DFT results

Compound & Symmetry & Case & Functional & Remark & Result & measured \\
\hline
hexagonal diamond Si & - & uniaxial strain ε = +0.5% along [0001] & GFN1-xTB (tight binding) & - & strain energy E$_{s}$ 0.264 meV atom⁻¹; σ$_{uniaxial}$ (tensile > 0) 0.761 GPa & - \\
WTi & Cmmm, No. 65 & - & rSCAN & - & calculated E$_{gap}$ 0.00 eV & - \\
SrClBr & P4/nmm, No. 129 & - & PET-MAD-S 1.6 (machine-learned potential) & - & κ$_{l}$,avg (300 K) 1.534 W/(m K); lattice thermal conductivity perpendicular to the c axis at 300 K 1.583 W/(m K); lattice thermal conductivity κ$_{L}$ along c at 300 K 1.437 W/(m K); average lattice thermal conductivity of the isotopically pure crystal at 300 K 1.538 W/(m K) & - \\
Ru$_{4}$Sr$_{2}$Ge$_{2}$AsP & Amm2, No. 38 & +2% biaxial strain in (100), no Poisson relaxation & MACE-MPA-0 (machine-learned potential) & without LO-TO splitting & highest-frequency Γ mode without LO–TO splitting 338 1/cm & - \\
PdIr$_{2}$Ba & R3m, No. 160 & - & DFT (r2SCAN) & - & calculated E$_{gap}$ 0.00 eV & - \\
Zn$_{3}$Cd$_{3}$S$_{2}$Se$_{4}$ & P3m1, No. 156 & uniaxial strain ε = -1.6% along [1$\bar{1}$00] & Stillinger-Weber (force field) & - & volume 24.0 Å^3/atom & - \\
Mg$_{2}$SiO$_{4}$ & Cmc2$_{1}$, No. 36 & P = 5 GPa & DFT (r2SCAN) & - & volume 8.5 Å^3/atom & Mg2SiO4 (Pnma) at ambient pressure: volume 10.34 Å³/atom (296 K, diffraction) \\
Ge$_{2}$SO$_{3}$ & P2$_{1}$, No. 4 & - & hybrid DFT (HSE06) & - & calculated E$_{gap}$ 4.19 eV & - \\
In$_{3}$CoBa & Pm$\bar{3}$m, No. 221 & - & DFT (PBEsol) & doubtful & electronic density of states near the Fermi level (within about 0.2 eV) 0.551 states/eV per atom & - \\
In$_{2}$ScLuN$_{4}$ & P2/m, No. 10 & - & DFT (PBEsol) & - & average electron effective mass 0.23 mₑ & - \\
MoLi$_{2}$Br$_{6}$ & R$\bar{3}$, No. 148 & - & hybrid DFT (HSE06) & - & net magnetic moment μ 0.22 Bohr magnetons per atom & - \\
CuAg & Fd-3m & on the lattice of PdAg & DFT (PBEsol) & - & electron-phonon coupling parameter 0.310; mean free path of electrons at 300 K 17.91 nm & - \\